According to DFT (PBE), In3Al2As2Sb3 in Imm2 has a lattice parameter a of 4.443 Å, a length of lattice vector b of 4.446 Å, a cell parameter along the c axis of 31.30 Å, a volumetric mass density of 4.907 g/cm³, an avg. NN distance rNN of 2.681 Å and a shortest interatomic distance of 2.558 Å. According to DFT (PBE), the (110) facet of indium monophosphide (8.4 Å slab) has an E_vac − E_CBM of 4.02 eV. In experiments on the (110) surface of InP (F-43m), the electron affinity is 4.4 eV ((110) face, derived from the photoelectric threshold). According to vdW-DF, a sheet of ZrS2 in P63/mmc (1 layer) has a heat of formation of -1.57 eV/atom. At the DFT (PBEsol) level, the (11-20) facet of SnGeSeTe in R3m (4.2 Å slab) shows a surface energy σ of 0.27 J/m2.